| Formula | Symmetry | Functional | a [Å] | Lattice parameter c [Å] | Crystal density [g/cc] | Average distance from each atom to its closest neighbor [Å] | observed |
|---|---|---|---|---|---|---|---|
| L10 PtFe | P4/mmm | DFT-PBEsol | 3.174 | 2.696 | 15.34 | 2.618 | a = 2.722, c = 3.7 Å; PtFe (tetraferroplatinum, P4/mmm): density = 15.07 g/cm³ |